According to hybrid DFT (HSE06), BiRhO3 [R3c] has a computed direct band gap of 2.36 eV.
At the hybrid DFT (HSE06) level, PbCdBr4 [P2/c] shows a computed direct band gap of 3.69 eV.
In experiments on Ga0.5In0.5Sb (alloy, F-43m), the band gap is 0.43 eV. At the hybrid DFT (HSE06) level, InGaSb2 [I-42d] shows a computed direct band gap of 0.47 eV, a computed band gap with SOC of 0.23 eV, a density ρ of 5.59 g cm⁻³ and an energy above the lowest-energy combination of other phases of 7 meV/atom.
At the hybrid DFT (HSE06) level, Ba2Ca(O2)3 [C2/c] shows a computed direct band gap of 3.92 eV and a computed band gap with SOC of 3.88 eV.
According to r2SCANh, Sr3Nd4O9 [C2/m] (remark: 4f levels left out) has a computed direct band gap of 4.12 eV and a computed band gap with SOC of 4.07 eV.
According to hybrid DFT (HSE06), K3BiO3 [I-43m] has a computed direct band gap of 4.09 eV and a computed band gap with SOC of 3.92 eV.
According to hybrid DFT (HSE06), CaMgSe2 [R-3m] has a computed direct band gap of 3.68 eV and a computed band gap with SOC of 3.22 eV.
According to HSEsol, Li2CaZrF8 [I-4] has a computed direct band gap of 8.75 eV, a density ρ of 3.67 g cm⁻³ and an energy above the lowest-energy combination of other phases of -18 meV/atom.
At the r2SCAN+U level, HgNiPt3O8 [R-3m] shows a computed direct band gap of 1.33 eV.
As measured, BN (hexagonal (h-BN), P63/mmc) has a smallest direct gap of 6.4 eV (film, 300 K, photocurrent spectroscopy). At the r2SCAN+rVV10 level, hexagonal boron nitride shows a computed direct band gap of 5.17 eV.
At the hybrid DFT (HSE06) level, CaMgBiI [P-3m1] shows a computed direct band gap of 2.14 eV and a computed band gap with SOC of 1.29 eV.
At the hybrid DFT (HSE06) level, RbHgI3 [P21/c] shows a computed direct band gap of 3.08 eV.
According to hybrid DFT (HSE06), Ba2As7Br [P21/m] has a computed direct band gap of 1.86 eV.
According to hybrid DFT (HSE06), Gd3Bi2O8 [Cm] has a computed direct band gap of 0.82 eV.
At the hybrid DFT (HSE06) level, GeSi2O6 [Pbcn] shows a computed direct band gap of 5.99 eV.
According to r2SCANh, Ga4SnO8 [C2/m] has a computed direct band gap of 3.94 eV, a computed band gap with SOC of 3.91 eV, a density ρ of 5.87 g cm⁻³ and an energy above the lowest-energy combination of other phases of 10 meV/atom.